Computed values

* Ti4CrSi3 (I4/mcm), (100) surface, ending in Ti over Si: r2SCAN average surface stress (f_xx + f_yy)/2 (positive in tension) 1.9 N/m
* monoclinic ZrO2 (P21/c), F on O's site next to interstitial F: r2SCAN (remark: F_O–F_i can rearrange into a lower defect) E(+/0) - E_VBM 0.05 eV, E(0/−) - E_VBM 4.29 eV
* In2O3, Ca migration by the interstitial mechanism, bixbyite, charge +2: RPA+ on r2SCAN's orbitals (remark: this method missed its lab check) activation energy for 3D migration 1.48 eV
* 3C-carborundum (No. 216), Cl substituting for C: r2SCAN E(3+/2+) - E_VBM 0.96 eV, E(2+/+) - E_VBM 1.29 eV
* magnesium monoxide (MgO), Mn substituting for Mg: r2SCAN with HSE06 band edges E(2+/+) - E_VBM 2.14 eV, E_CBM - E(2+/+) 4.40 eV, E(+/0) - E_VBM 2.96 eV, E_CBM - E(+/0) 3.58 eV
* SnBiSbO₆ (No. 163), Dy substituting for Bi, optimal growth conditions for forming the defect: r2SCAN with HSE06 band edges E_f(q = 0, E_F = E_VBM) 0.17 eV
* HgSeTe (Te content 88.1%) (No. 154), configurationally random alloy: HSE06 calculated E_g^SOC 0.96 eV, calculated minimum direct band gap 1.22 eV, calculated bowing parameter b of the energy gap 0.15 eV
* Ag₂Cu₂O₃ (silver copper oxide) (No. 141), (112)-oriented surface, top layer half a plane of AgCuO₂, then AgCuO: r2SCAN energy of the lowest unoccupied surface state below the CBM 0.29 eV, average surface stress (f_xx + f_yy)/2 (positive in tension) 0.7 N/m
* TlGaI4 (P21/c), (100) surface, ending in 2 I over Tl, from the bulk band edges: r2SCAN+rVV10 E_vac − E_VBM 6.44 eV
* BaSn₂Sb₂ (barium tin antimonide) (No. 166), (0001)-oriented surface, top layer Sn, then Sb: r2SCAN+rVV10 displacement of surface tin atoms away from the middle of the slab 0.02 Å
* Li₄SrP₂ (lithium strontium phosphide) (No. 166), Li vacancy, Wyckoff 6c, x = 0, y = 0, z = 0.43, in the chemical potential limit that most favors the defect: r2SCAN with HSE06 band edges E_f(q = 0, E_F = E_VBM) 1.33 eV, E_f(q = -1, E_F = E_VBM) 1.38 eV
* rhodium(III) fluoride (RhF₃) (No. 167), Rh vacancy: r2SCAN with HSE06 band edges number of unpaired electrons (q = +1) 4, number of unpaired electrons (q = 0) 3, number of unpaired electrons (q = -1) 2, number of unpaired electrons (q = -2) 1, number of unpaired electrons (q = -3) 0.00
* ErAsTe(102) surface (No. 62), top layer As, then Te, Te, As and Er: r2SCAN surface energy per unit area 0.85 J/m2
* L12-ordered Pt₃Cr(110) surface, top layer 2 Pt, then CrPt: r2SCAN work function Φ 5.03 eV
* ordered Al₂CSe₀.₅S₀.₅ (No. 82), N substituting for C, 2a site (0, 0, 0), most favorable growth conditions for the defect: r2SCAN with HSE06 band edges formation energy with the Fermi level at midgap -0.07 eV
* NaAl₅Ti₂O₁₂ (sodium aluminum titanium oxide) (No. 55): r2SCAN volume per atom 10.2 Å3/atom; vs measured: volume = 10.28 Å³/atom (diffraction)
* CdCu₂SiS₄(103) surface (No. 121), top layer Cu, then S, from the bulk band edges: r2SCAN electron affinity χ 3.89 eV
* GaZn₂PN₄ (No. 82), Mn substituting for Zn, at (0, 0, 0), Wyckoff 2a: r2SCAN with HSE06 band edges FWHM at room temperature of the luminescence from electron capture by a centre of charge +1 0.52 eV
* ordered MgSe₀.₂S₀.₈ (No. 139), Mg vacancy, at (0, 0, 0), Wyckoff 2a: r2SCAN with HSE06 band edges ZPL of the conduction-band-to-defect transition (initial charge state -1) 2.41 eV, relaxation energy for electron capture in charge state -1 0.53 eV, average phonon energy ⟨ħω⟩ for electron trapping at a defect of charge -1 37 meV, lower-bound Huang-Rhys factor for capture of an electron by the defect with charge -1 14.2, configuration-coordinate crossing-point barrier for electron capture by the -1 charge state 1.68 eV, PL band maximum ħω_max for radiative capture of a CBM electron in charge state -1 1.88 eV
* antimony thiophosphate (SbPS₄) (No. 2), Sb self-interstitial: r2SCAN+rVV10 with HSE06 band edges (remark: further charges may be stable) E(3+/−) - E_VBM 1.45 eV, E_CBM - E(3+/−) 1.29 eV
* zircon-type hafnium(IV) silicate, H in an interstitial position adjacent to Y substituting for Hf: PBE0 pair binding energy (> 0 is attractive) for (Y_{Hf}–Hᵢ)⁺ formed from Y_{Hf}⁰ + Hᵢ⁺ 0.23 eV, pair binding energy (> 0 is attractive) for (Y_{Hf}–Hᵢ)⁰ formed from Y_{Hf}⁻ + Hᵢ⁺ 0.50 eV, pair binding energy (> 0 is attractive) for (Y_{Hf}–Hᵢ)²⁻ formed from Y_{Hf}⁻ + Hᵢ⁻ -0.26 eV
* cubic Y2O3 (Ia-3), F on O's site next to Ge on Y's site: PBE0 (remark: some electrons of F_O–Ge_Y(-4) may be the host's own; the host may rearrange around F_O–Ge_Y(-4); some electrons of Ge_Y(-3) may be the host's own) pair binding energy (> 0 is attractive) for (F_{O}–Ge_{Y})⁴⁻ formed from F_{O}⁻ + Ge_{Y}³⁻ 0.85 eV
* orthorhombic PdS2 (Pbca): r2SCAN+rVV10 volume per atom 19.1 Å3/atom; vs measured: volume = 18.99 Å³/atom (diffraction)
* BaLa2Te4 (Cmcm), (100) surface, ending in BaLa2Te4 over BaLa2Te4: r2SCAN+rVV10 displacement of surface barium atoms away from the middle of the slab -0.10 Å, displacement of surface lanthanum atoms away from the middle of the slab -0.33 Å